Computed values

Compound, Symmetry, Case, Theory, Result, measured
hexagonal La₂O₂S, -, "[112̄0], [11̄00] shear strain component = +4.5%", HSE06@PBE, theoretical smallest valence-to-conduction band gap at the same k-point 4.720 eV, -
CoPt, P63/mmc, no spin, LDA, "near-Fermi-level density of states (DOS, window half-width ≈ 0.4 eV) 2.300 states/eV per atom", -
B₂NP, "Cm, monoclinic", +0.75% isotropic strain within the (001) plane, GFN1-xTB (tight binding), harmonic average of the effective mass of holes over crystal directions 0.469 m₀; strain energy 1.551 meV/atom; ⟨σ_∥⟩ (tension positive) 3.680 GPa, -
zinc-blende CdTe, F-43m, -, PBE+D3(BJ), bulk modulus B 41 GPa, "bulk modulus 42.5 GPa (zincblende, ultrasonic)"
NbTa₂PO₁₀, "Pm, monoclinic", -, PBE, ⟨d⟩ from the P site to its 5 NNs 1.734 Å, -
Mn₂SSe, "R3̄m, rhombohedral", +4.5% isotropic strain within the (0001) plane, r²SCAN, maximum site-projected spin moment 4.392 μ_B; strain energy 31.65 meV/atom; ⟨σ_∥⟩ (tension positive) 5.944 GPa, -
AlAgO₂, "P6₃/mmc, hexagonal", +1.5% isotropic strain within the (0001) plane, PBEsol, conduction-band effective mass 0.50 m₀, -
AlN, -, same cell size and shape as GaN, GW (G0W0@PBE), theoretical smallest valence-to-conduction band gap at the same k-point 5.061 eV, "unstrained AlN (wurtzite, P63mc): band gap 6.23 eV (direct)"
TiSi₂C₂Sn, "Imm2, orthorhombic", -, optB88-vdW, "near-Fermi-level density of states (DOS, window half-width ≈ 0.2 eV) 0.495 states/eV per atom; spin polarization ratio near the Fermi energy -4.05 %; maximum site-projected spin moment 0.681 μ_B", -
gamma-GaSe, "R3m, rhombohedral", -, PET-MAD-S 1.6+D3(BJ) (machine-learned potential), average volume per atom 24.4 Å³/atom, GaSe (P63/mmc): volume 24.24 Å³/atom (diffraction)
Pb2TiSnO6, Pmm2, -, PBEsol, harmonic average of the effective mass of holes over crystal directions 0.560 m₀, -
Co₂RhIr, "P2/m, monoclinic", -, MACE-MPA-0 (machine-learned potential), E_f 0.24 eV/atom, -